{"formula": "(010)-oriented orthorhombic CeRhAs surface", "sg": "No. 62", "case": "8.6-Å-thick slab", "xc": "PET-OMat-S+D3(BJ) (machine-learned potential)", "γ_surf [J/m^2]": 1.7}
{"formula": "triclinic Zn3CdHg2S6", "sg": "No. 1", "xc": "HSE06@PBE", "calculated VBM–CBM gap [eV]": 1.9}
{"formula": "orthorhombic ordered Sc0.6Al0.4N", "sg": "No. 71", "xc": "PBE", "lattice parameter a [angstrom]": 3.055, "lattice parameter b [angstrom]": 4.427, "c lattice constant [angstrom]": 15.27, "D_calc [g/cc]": 4.162, "average nearest-neighbor distance [angstrom]": 2.121, "mean nearest-neighbour (NN) distance of aluminum for a coordination number of 6 [angstrom]": 2.123}
{"formula": "rock-salt NaCl", "sg": "Fm-3m", "xc": "PBEsol", "V/N [Å^3/atom]": 22, "experiment": "volume = 22.42 Å³/atom (295 K, diffraction)"}